Cu2GeSe3 (Cc): calculated and measured properties

Volume: measured: 21.48 Å³/atom (293 K, diffraction) | calculated: DFT (r2SCAN) 21.55 Å³/atom; PET-OMat-S (machine-learned potential) 22.3 Å³/atom; HISS 21.55 Å³/atom; vdW-DF2 24.87 Å³/atom; PET-OMAD-S (machine-learned potential) 21.12 Å³/atom; SevenNet-l3i5 (machine-learned potential) 22.26 Å³/atom; DFT (LDA) 20.55 Å³/atom; DFT-PBE 22.34 Å³/atom; DFT-PBEsol 21.21 Å³/atom; r2SCAN+D3(BJ)-ATM 21.26 Å³/atom; MACE-MPA-0+D3(BJ) (machine-learned potential) 21.2 Å³/atom; SevenNet-0 (machine-learned potential) 22.24 Å³/atom; PET-MAD-S 1.6 (machine-learned potential) 21.58 Å³/atom; hybrid DFT (HSE06) 21.85 Å³/atom
Band gap: measured: 0.81 eV (300 K, optical absorption edge) | calculated: PBE+D3(BJ) 0.00 eV; HSE12s 0.59 eV; hybrid DFT (HSE06) 0.46 eV; AM05 0.00 eV; DFT (LDA) 0.00 eV; vdW-DF2 0.00 eV; HISS 1.13 eV; PW91 0.00 eV; sX-LDA 0.57 eV; DFT (r2SCAN) 0.07 eV; DFT-PBEsol 0.00 eV; rev-vdW-DF2 0.00 eV; DFT-PBE 0.00 eV
Formation energy: measured: -173.9 kJ/mol, or -0.3004 eV/atom (formation enthalpy, powder, 298 K, EMF with a solid Cu+ electrolyte) | calculated: DFT (LDA) -0.227 eV/atom; PET-OMat-S (machine-learned potential) -0.241 eV/atom; DFT-PBEsol -0.229 eV/atom; PET-MAD-S 1.6 (machine-learned potential) -0.292 eV/atom; hybrid DFT (HSE06) -0.356 eV/atom; PET-OMAD-S (machine-learned potential) -0.229 eV/atom; MACE-MPA-0 (machine-learned potential) -0.254 eV/atom; SevenNet-l3i5 (machine-learned potential) -0.25 eV/atom; DFT (r2SCAN) -0.294 eV/atom; SevenNet-0+D3(BJ) (machine-learned potential) -0.209 eV/atom; r2SCAN+D3(BJ)-ATM -0.284 eV/atom; DFT-PBE -0.243 eV/atom; vdW-DF2 -0.272 eV/atom